First-principles data

| compound | space group | case | experiment | functional | remark | result |
|---|---|---|---|---|---|---|
| orthorhombic In2W3O12 | - | under biaxial strain of +3% in the (001) plane | In2W3O12 (Pbcn): a = 13.382, b = 9.614, c = 9.713 Å (diffraction, on the paper's own axes) | HSE06 hybrid DFT | - | a-axis lattice constant 14.01 angstrom; unit cell dimension b 10.01 angstrom; c lattice constant 9.544 angstrom; ρ_calc 4.831 g/cm3; mean nearest-neighbor separation 1.809 angstrom; minimum distance from O to its nearest neighbors 1.764 angstrom |
| La2PbI2 | R-3m | -0.5% biaxial strain in the (001) plane | - | HSE06+D3 | - | a-axis lattice constant 4.630 angstrom; c lattice constant 32.87 angstrom; ρ_calc 6.031 g/cm3; mean nearest-neighbor separation 3.257 angstrom; minimum distance from La to its nearest neighbors 3.223 angstrom; distance from La to its farthest first-shell neighbor 3.311 angstrom |
| NbOBrI2 | C2/m | at 4 GPa | - | HSE06+D3 | - | a-axis lattice constant 13.14 angstrom; unit cell dimension b 3.793 angstrom; c lattice constant 11.54 angstrom; ρ_calc 5.732 g/cm3; mean nearest-neighbor separation 2.338 angstrom; minimum distance from Nb to its nearest neighbors 1.902 angstrom |
| rhombohedral Pb3Cd2Te5 (lead cadmium telluride) | R-3m, No. 166 | - | - | r2SCAN meta-GGA | - | a-axis lattice constant 4.486 angstrom; c lattice constant 55.14 angstrom; ρ_calc 7.697 g/cm3; mean nearest-neighbor separation 3.157 angstrom |
| ZrTiCo2 | Fm-3m | - | - | r2SCAN meta-GGA | - | a-axis lattice constant 6.211 angstrom; ρ_calc 7.124 g/cm3; mean nearest-neighbor separation 2.689 angstrom; minimum distance from Zr to its nearest neighbors 2.689 angstrom; distance from Zr to its farthest first-shell neighbor 2.689 angstrom |
| orthorhombic intermetallic Ho3Cr3Ga | Cmcm, No. 63 | - | - | DFT (PBE) | - | a-axis lattice constant 4.596 angstrom; unit cell dimension b 10.47 angstrom; c lattice constant 12.46 angstrom |
| triclinic C3Se8 | P-1, No. 2 | - | - | r²SCAN+D3(BJ) | - | a-axis lattice constant 4.492 angstrom; unit cell dimension b 9.665 angstrom; c lattice constant 12.40 angstrom; ρ_calc 4.252 g/cm3; mean nearest-neighbor separation 1.905 angstrom; minimum distance from C to its nearest neighbors 1.354 angstrom |
| AuAgF6 | P312 | - | - | r2SCAN meta-GGA | - | a-axis lattice constant 5.098 angstrom; c lattice constant 5.148 angstrom; ρ_calc 6.003 g/cm3 |
| tetragonal SnSe (tin selenide) | I4/m, No. 87 | under biaxial strain of -1.6% in the (001) plane | unstrained SnSe (Pnma): density = 6.18 g/cm³ (theoretical (fully dense) density) | HSE06 hybrid DFT | - | a-axis lattice constant 11.67 angstrom; c lattice constant 3.944 angstrom; ρ_calc 4.888 g/cm3; mean nearest-neighbor separation 2.705 angstrom; minimum distance from Se to its nearest neighbors 2.705 angstrom; distance from Se to its farthest first-shell neighbor 3.223 angstrom |
| orthorhombic intermetallic BaPd | Pnma, No. 62 | - | - | DFT (PBEsol) | doubtful | a-axis lattice constant 8.307 angstrom |
| cubic intermetallic Pt7Ni | Fm-3m, No. 225 | NM calculation | - | DFT (PBEsol) | - | a-axis lattice constant 7.748 angstrom; ρ_calc 20.34 g/cm3; mean nearest-neighbor separation 2.739 angstrom |
| monoclinic CaCoS2O8 | C2/m, No. 12 | uniaxial [100] strain of +1% | - | HSE06 hybrid DFT | - | a-axis lattice constant 8.166 angstrom; unit cell dimension b 5.219 angstrom; c lattice constant 7.105 angstrom; ρ_calc 3.195 g/cm3; mean nearest-neighbor separation 1.583 angstrom; minimum distance from O to its nearest neighbors 1.446 angstrom |